Calculated properties

orthorhombic MgSiN2 in Pna2_1, no. 33, Sr_Mg, 1 of 8 replaced by hybrid DFT (HSE06) -> lattice constant a 5.289 Å, unit-cell parameter b 6.570 Å, cell length c 5.041 Å, mean distance between the dopant and its 4 nearest neighbours 2.396 Å, ΔV_atom/V_atom 3.584 %
B2 TiCo in Pm-3m by DFT (r2SCAN) -> lattice constant a 2.990 Å, density 6.635 g/cc, ⟨d_NN⟩ 2.589 Å, Ti–neighbour distance averaged over the 8 closest atoms 2.589 Å; vs expt.: a = 2.991 Å
EuIrAl4Si2 in P4/mmm, Sr substituting for Eu, 1 in 4 by DFT (PBEsol) -> lattice constant a 4.177 Å, cell length c 8.206 Å, mean distance between the dopant and its 16 nearest neighbours 3.312 Å, ΔV_atom/V_atom 0.708 %
Bi3ScS6 in P2_1/m, no. 11 by DFT (r2SCAN) -> lattice constant a 11.44 Å, unit-cell parameter b 3.880 Å, cell length c 11.47 Å
Cu3Si in C2/m, no. 12 by DFT (r2SCAN) -> lattice constant a 5.096 Å, unit-cell parameter b 5.097 Å, cell length c 7.592 Å
MoSi2-type Ti2Pd in I4/mmm, Bi substituting for Ti, 5.56% Bi by DFT (r2SCAN) -> lattice constant a 3.104 Å, cell length c 10.13 Å, mean distance between the dopant and its 14 nearest neighbours 3.022 Å, ΔV_atom/V_atom 2.074 %
Sr3Ta2O7 in I4/mmm by DFT (r2SCAN) -> lattice constant a 4.012 Å, cell length c 20.78 Å
β1-Cu3Al in Fm-3m, Rh substituting for Cu (next to 8 Cu), 1 in 24 by DFT (r2SCAN) -> lattice constant a 5.794 Å, mean distance between the dopant and its 8 nearest neighbours 2.583 Å, ΔV_atom/V_atom 0.549 %
PtPdSi in Pnma by DFT (r2SCAN) -> lattice constant a 6.435 Å, unit-cell parameter b 3.743 Å, cell length c 7.226 Å
Ni6Pt3Co5 in P3m1, no. 156, Cu_Ni (site 6 of 6), with 5.56% copper by DFT (PBEsol) -> lattice constant a 2.581 Å, cell length c 28.49 Å, mean distance between the dopant and its 12 nearest neighbours 2.616 Å, ΔV_atom/V_atom 0.217 %
orthorhombic SiSe2, Be_Si, 1 of 12 replaced by r2SCAN+D3(BJ) -> lattice constant a 5.633 Å, unit-cell parameter b 10.10 Å, cell length c 5.793 Å, mean distance between the dopant and its 4 nearest neighbours 2.235 Å, ΔV_atom/V_atom -2.037 %
α-MoNiO4, Pt_Ni (site 2 of 2), 1 of 4 replaced by DFT (r2SCAN) -> lattice constant a 10.15 Å, unit-cell parameter b 8.571 Å, cell length c 8.184 Å, mean distance between the dopant and its 6 nearest neighbours 2.217 Å, ΔV_atom/V_atom 6.995 %
NbAu2 in P6/mmm, Zn substituting for Au, 1 in 18 by DFT (r2SCAN) -> lattice constant a 4.648 Å, cell length c 2.742 Å, mean distance between the dopant and its 11 nearest neighbours 2.849 Å, ΔV_atom/V_atom -0.631 %
GaCo3Sc2 in P6_3/mmc, no. 194 by DFT (r2SCAN) -> lattice constant a 4.937 Å, cell length c 8.263 Å, density 6.407 g/cc, ⟨d_NN⟩ 2.575 Å, shortest interatomic distance d_min 2.379 Å
MnYGe in Pnma, no. 62, Mo_Mn, 1 of 8 replaced by DFT (PBEsol) -> lattice constant a 6.976 Å, unit-cell parameter b 4.015 Å, cell length c 7.971 Å, mean distance between the dopant and its 4 nearest neighbours 2.626 Å, ΔV_atom/V_atom 0.784 %
In3AuRh2Y3 in P-62m, no. 189 by DFT (r2SCAN) (remark: doubtful: the k-mesh, or the interpolation on it, may be too coarse) -> lattice constant a 7.649 Å, cell length c 3.857 Å
Nb4WGe3 in I4/mcm by DFT (r2SCAN) -> lattice constant a 10.10 Å, cell length c 5.119 Å, density 9.835 g/cc, ⟨d_NN⟩ 2.646 Å, shortest interatomic distance d_min 2.560 Å
BiCa4Te2Br in Cccm, no. 66 by DFT (r2SCAN) -> lattice constant a 9.027 Å, unit-cell parameter b 12.68 Å, cell length c 9.048 Å, density 4.517 g/cc, ⟨d_NN⟩ 3.145 Å, Bi–neighbour distance averaged over the 6 closest atoms 3.138 Å
EuHCl in P4/nmm by DFT (PBEsol) -> lattice constant a 3.913 Å, cell length c 6.790 Å; vs expt.: a = 4.07 Å (powder, Guinier X-ray diffraction)
Cu2K4PSb in Amm2, no. 38, Cs_K (site 1 of 2), 1 of 16 replaced by DFT (r2SCAN) -> lattice constant a 6.161 Å, unit-cell parameter b 10.34 Å, cell length c 7.528 Å, mean distance between the dopant and its 15 nearest neighbours 3.798 Å, ΔV_atom/V_atom 1.562 %
monoclinic Gd2O3 in C2/m by DFT (PBEsol) -> lattice constant a 13.99 Å, unit-cell parameter b 3.541 Å, cell length c 8.689 Å; vs expt.: a = 14.07, b = 3.57, c = 8.75 Å (monoclinic, powder XRD, on the paper's own axes)
In2BAs3 in P3m1, no. 156 by DFT (r2SCAN) -> lattice constant a 4.027 Å, cell length c 20.09 Å
CoAu2CuSn4 in P3m1 by DFT (r2SCAN) -> lattice constant a 4.140 Å, cell length c 10.79 Å
Zr3Pd2Zn in P4mm, Au substituting for Pd (13-fold site), 1 in 8 by DFT (r2SCAN) -> lattice constant a 3.308 Å, cell length c 10.21 Å, mean distance between the dopant and its 13 nearest neighbours 2.975 Å, ΔV_atom/V_atom 0.687 %
HgAuRbS2 in P-1, no. 2 by DFT (PBEsol) -> lattice constant a 5.728 Å, unit-cell parameter b 6.899 Å, cell length c 7.252 Å
Ga5InP4As2 in C222, no. 21, Se_As, 1 of 4 replaced by DFT (r2SCAN) -> lattice constant a 5.640 Å, unit-cell parameter b 16.80 Å, cell length c 5.628 Å, mean distance between the dopant and its 4 nearest neighbours 2.553 Å, ΔV_atom/V_atom 1.331 %
NbY3O7 in C222_1, no. 20 by DFT (r2SCAN) -> lattice constant a 7.516 Å, unit-cell parameter b 10.49 Å, cell length c 7.428 Å
Sr2Ir5Ge4 in Fmmm by DFT (r2SCAN) -> lattice constant a 5.741 Å, unit-cell parameter b 10.06 Å, cell length c 14.51 Å
SbPS4 in C222_1, no. 20 by hybrid DFT (HSE06) -> lattice constant a 6.959 Å, unit-cell parameter b 9.288 Å, cell length c 9.938 Å, density 2.905 g/cc, ⟨d_NN⟩ 2.117 Å, shortest interatomic distance d_min 2.011 Å
Co2Pd3Ni4 in C2/m by DFT (PBEsol) -> lattice constant a 10.81 Å, unit-cell parameter b 3.612 Å, cell length c 5.777 Å, density 10.38 g/cc, ⟨d_NN⟩ 2.467 Å, β (conventional cell) 107.6 °
Sc5ZrIn4 in P4/mmm by DFT (r2SCAN) -> lattice constant a 3.346 Å, cell length c 20.23 Å, density 5.686 g/cc, ⟨d_NN⟩ 3.103 Å, shortest interatomic distance d_min 3.090 Å
Al2Cu2NiPtTi2 in P-4m2, no. 115, W_Ti, 1 of 8 replaced by DFT (PBEsol) -> lattice constant a 4.204 Å, cell length c 6.091 Å, mean distance between the dopant and its 14 nearest neighbours 2.775 Å, ΔV_atom/V_atom 0.108 %